Computed values

GGA-PBEsol predicts that triclinic S3 Se1 Te1 Zn5 (space group P1, #1) has a mean electron effective mass of 0.13 electron masses. DFT-LDA gives orthorhombic Ca1 Pd2 (space group Imma, #74) a density of states within about 0.2 eV of the Fermi level of 0.567 states/eV per atom. GGA-PBEsol gives orthorhombic Al1 Ga2 In1 P4 (space group Amm2, #38) a calculated smallest direct gap of 1.311 eV. GGA-PBEsol gives AgSn3 (space group P4/mmm) a volume of 23.9 Å³ per atom. GGA-PBEsol gives tetragonal Ge1 Si3 Ta2 (space group P4mm, #99) a resistivity times mean free path, ρλ (mean over directions) of 13.08 10⁻¹⁶ Ω m², a resistivity times mean free path, ρλ (in the basal plane) of 11.93 10⁻¹⁶ Ω m², a resistivity times mean free path, ρλ (along c) of 16.21 10⁻¹⁶ Ω m², a Poisson's ratio (Hill average) of 0.179, a longitudinal speed of sound in a polycrystal of 6.297 km/s and a transverse speed of sound in a polycrystal of 3.936 km/s. GGA-PBEsol gives Ba4PI4Br (space group C2/m) (remark: doubtful: the cell and its end members may not have kept one structure) an energy of mixing from Ba4PI5 and Ba4PBr5 in the C2/m structure of 10.50 meV/atom. r²SCAN gives monoclinic Hf1 Ir6 Sc4 Ti1 (space group C2/m, #12) (+1% biaxial strain in the (100) plane, other dimensions held) a lowest optical phonon at the zone centre (negative if imaginary) of 52.82 cm⁻¹. HISS+SOC gives BaSbO3 (space group R-3) (-0.75% biaxial strain in the (11-20) plane) a calculated smallest direct gap of 3.433 eV, an energy relative to the unstrained cell of 1.087 meV/atom and a mean in-plane stress, positive in tension of -1.681 GPa. As measured, unstrained BaSbO3 (breathing-distorted cubic perovskite, Fm-3m) has a smallest direct gap of 2.54 eV (powder, 300 K, diffuse reflectance spectroscopy). r²SCAN gives MgZn2Hg3S5Se (space group Cm) a hole mass (harmonic mean over directions) of 0.281 m_e, a highest zone-centre vibration of the computed cell of 352.8 cm⁻¹ and an energy of mixing from MgZn5S5Se and MgHg5S5Se in the Cm structure of 8.668 meV/atom. evGW@r2SCAN gives orthorhombic Al1 As2 In3 Sb2 (space group Pmm2, #25) a calculated band gap of 0.57 eV. GGA-PBEsol gives TaNb5As2P4 (space group Imm2) (remark: without LO-TO splitting) a highest zone-center phonon frequency of 389 cm⁻¹. r2SCAN+SOC gives orthorhombic Ca1 Ga1 Pt2 Sr1 (space group Imm2, #44) (remark: doubtful: it includes the strain energy of another functional's geometry) a formation energy of -0.93 eV per atom.